Simulation summary

1. ordered WGe₀.₇₅Si₁.₂₅ (Cm, monoclinic), Zr replacing W (Zr_{W}) (site 2 of 4), sublattice concentration 1/12: optB88-vdW density of states within about 0.4 eV of the Fermi level 0.223 states/eV per atom
2. ScAuGe (P4/nmm, tetragonal): PW91 (remark: doubtful) density of states within about 0.2 eV of the Fermi level 0.392 states/eV per atom
3. Sc3GaO6 (R3): PBEsol calculated band gap 4.29 eV
4. Al5PAs3Sb (Imm2), neutral Al interstitial, 30-atom cell: PBE largest shift of a host atom 0.220 Å
5. ordered In₀.₅Al₀.₅P(112̄0) surface (P3m1, trigonal), 8.0 Å slab: PBE (remark: doubtful: it includes the strain energy of another functional's geometry) surface energy 0.59 J/m²
6. AuScO2 (P63/mmc), (10-10) surface, 11.2 Å film: PBEsol mean distance to the nearest neighbour 2.027 Å, distance between the film's outermost nuclei 10.08 Å, shortest distance between two atoms 1.993 Å
7. hcp Cu(101̄1) surface, 7.9 Å slab: PBE surface energy 1.38 J/m²; vs experimental value: Cu (Fm-3m): mean surface energy 1.7 J/m² (approximate, solid-vapour)
8. Ti8C5 (R-3m), neutral C vacancy (site 1 of 3), 26-atom cell: PBE mean outward shift of the defect site's first shell of neighbours 0.060 Å, largest shift of a host atom 0.064 Å
9. PdNiZn₂ (Pmmm, orthorhombic), Fe replacing Pd (Fe_{Pd}), sublattice concentration 1/8: PET-OMat-S (machine-learned potential) substitution energy 1.67 eV
10. In₂Ga₂PAs₃ (Pmm2, orthorhombic), neutral antisite In on the P sublattice (In_{P}), 32-atom host supercell: PBE mean outward shift of the defect site's first shell of neighbours 0.196 Å, largest shift of a host atom 0.257 Å
11. ZrO₂ (P4₂/nmc, tetragonal), Ta replacing Zr (Ta_{Zr}), sublattice concentration 1/8: PBEsol substitution energy 3.39 eV
12. Mo₃S₄SeTe (Cm, monoclinic), two-dimensional (2D) nanosheet, 3 monolayers: PBE+D3(BJ) (remark: doubtful) ionization energy 4.22 eV
13. ordered PbS₀.₅Se₀.₅(112̄0) surface (R3̄m, rhombohedral), 8.6 Å slab: PBE ionization energy 4.69 eV
14. K₂ZrF₆ (C2/c, monoclinic): PBEsol density 3.670 g/cm³, lattice constant a 6.518 Å, lattice constant b 11.38 Å, β of the conventional cell 90.43 °, mean distance from Zr to its 8 nearest neighbours 2.114 Å; vs experimental value: density 3.58 g/cm³ (monoclinic), a = 6.566, b = 11.444, c = 6.942 Å (295 K, synchrotron powder X-ray diffraction, on the paper's own axes)
15. TaW3 (Cmmm): EAM (force field) volume 16.3 Å³ per atom
16. Sn₂SO, two-dimensional (2D) nanosheet: SevenNet-0 (machine-learned potential) (remark: doubtful: the cell and its end members may not have kept one structure) energy of mixing from SnO and SnS as such sheets 109.5 meV/atom
17. Zr₃WCo₂Si₃ (Amm2, orthorhombic): PW91 density of states within about 0.4 eV of the Fermi level 0.577 states/eV per atom
18. CdZnO2 (Pmc21), (010) surface, 6.1 Å film: HSE06@PBE electron affinity 4.95 eV
19. TaNbAsP (Imm2, orthorhombic), neutral antisite Ta on the Nb sublattice (Ta_{Nb}), 36-atom host supercell: r²SCAN+rVV10 density of states within about 0.4 eV of the Fermi level 0.191 states/eV per atom
20. CuInTe₂(010) surface (C2/m, monoclinic), 4.1 Å slab: PBE calculated band gap 1.53 eV; vs experimental value: bulk CuInTe2 (I-42d): band gap 0.95 eV
21. Ta2O5 (Pmmn), (010) surface, 6.6 Å film: PBE electron affinity 3.70 eV; vs experimental value: Ta2O5 (phase not stated): electron affinity 3.3 eV
22. TaNbN (P4/nmm, tetragonal): PBEsol formation energy -0.85 eV per atom
23. MgZnO2 (R-3m), (11-20) surface, 6.1 Å film: PET-OMat-S (machine-learned potential) surface energy 1.63 J/m²
24. Mg₂Zn₂SnSiO₈ (Imm2, orthorhombic): PBEsol electron effective mass 0.28 electron masses